Computed values

According to r2SCAN, the (11-20) face of rhombohedral ordered AlP0.5As0.5 (space group R3m) (film 3.9 angstroms in thickness) has an electron affinity of 3.66 eV.
According to PBEsol, the neutral V_Zn defect (site 2 of 2) in hexagonal cadmium zinc selenide CdZn2Se3 (space group P63mc) (48-atom host supercell) has a mean outward shift of the defect site's first shell of neighbours of -0.093 Å and a largest shift of a host atom of 0.221 Å.
According to PBE, the (1 0 0) face of orthorhombic scandium gallium oxide ScGaO3 (space group Pnma) (film 8.1 angstroms in thickness) has an ionization energy of 6.25 eV.
Experimentally, AuGa (Pnma) has a volume of 17.14 Å³/atom (diffraction). At the MACE-MPA-0 (machine-learned potential) level, orthorhombic Au-Ga compound AuGa (space group Pnma) shows a volume of 18.6 Å³/atom.
According to HSE06@PBE, N substituting for O (next to 6 Mg) in Mg3ZnO4 (space group R-3m) (1 in 36) has a calculated widest gap near the Fermi level of 2.154 eV, a calculated gap between filled and empty levels of 1.898 eV, a net spin moment of the cell of 1 μB and a largest spin moment on one atom of 0.235 μB.
At the PBEsol level, tetragonal HfSiO4 (space group I-4m2) shows a mean electron mass of 1.65 m_e.
At the PET-OMat-S (machine-learned potential) level, monoclinic ordered Mg0.5Zn0.5S (space group Cm) shows a volume of 21.7 Å³/atom.
According to PBEsol, monoclinic ordered Al4.5In1.5S7 (space group Pm) has a mean distance from In to its 4 nearest neighbours of 2.887 Å and a mean distance from Al to its 4 nearest neighbours of 2.401 Å.
Experimentally, In (I4/mmm) has a volume of 25.49 Å³/atom (diffraction). According to PBEsol, bcc In has a volume of 25.3 Å³/atom.
According to PBEsol, the (010) surface of YScInN3 (space group Imm2) (9.4 Å film) has a surface energy of 1.02 J/m2.
Experimentally, bulk AlAs (zincblende, F-43m) has a smallest direct gap of 3.03 eV (300 K, excitonic gap, high impurity content, photoluminescence). At the HSEsol level, the (1 1 0) face of cubic AlAs (film 8.0 angstroms in thickness) shows a calculated smallest direct gap of 2.338 eV.
At the HSE06 level, the (0 0 1) face of monoclinic TiGe2O6 (space group C2) (film 17.6 angstroms in thickness) shows an electron affinity of 3.67 eV.
According to PBE, the (111) surface of LaBi3 (space group Pm-3m) (5.8 Å film) has a mean distance to the nearest neighbour of 3.395 Å, a distance between the film's outermost nuclei of 2.988 Å and a shortest distance between two atoms of 3.391 Å.
According to SevenNet-l3i5 (machine-learned potential), a neutral F vacancy (site 4 of 5) in Sr3CaHF7 (space group Amm2) (24-atom cell, from the pure elements) has a defect formation energy of 6.09 eV.
At the PET-MAD-S 1.6 (machine-learned potential) level, the (11-20) face of trigonal ordered Cd0.5Hg0.5S (space group P3m1) (film 6.2 angstroms in thickness) shows a surface energy of 0.34 J/m2.
At the PBE level, the (11-20) face of trigonal In2AlSb2As (space group P3m1) (film 6.6 angstroms in thickness) (remark: doubtful: it includes the strain energy of another functional's geometry) shows a surface energy of 0.43 J/m2.
Measurements on BaCdAsF (P4/nmm) find a = 4.401 Å (powder). According to r2SCAN, tetragonal BaCdAsF (space group P4/nmm) has a lattice constant a of 4.427 Å, a density of 6.083 g/cm³, a mean distance to the nearest neighbour of 2.721 Å and a shortest distance between two atoms of 2.655 Å.
At the PBEsol level, the B_N defect (next to 2 Hf and 4 Zr) in tetragonal ordered Hf0.5Zr0.5N (space group P4/mmm) (1 out of 16) (remark: doubtful) shows a substitution energy of 2.40 eV.
At the PET-OMAD-S (machine-learned potential) level, the (11-20) surface of Ti2C (space group R-3m) (7.6 Å film) shows a surface energy of 2.91 J/m2.
According to r²SCAN+D3(BJ), an isolated sheet of portlandite CaH2O2 (layer count 4) has an ionization energy of 5.13 eV.
At the LDA level, tetragonal ordered Zn0.5Cd0.5Te (space group P-4m2) (remark: doubtful) shows a mean electronic relative permittivity of 9.483 and a long-wavelength refractive index (mean over directions) of 3.079.
At the LDA level, monoclinic ordered Si0.75Ge0.25O2 (space group C2/m) shows a volume of 8.1 Å³/atom.
At the LDA level, the (0 0 1) face of MnP-type NiSi (film 13.8 angstroms in thickness) (remark: doubtful: it includes the strain energy of another functional's geometry) shows a surface energy of 2.23 J/m2.
According to PBE, orthorhombic ordered Sn0.5Si0.5O2 (space group Pmn21) has a volume of 10.2 Å³/atom.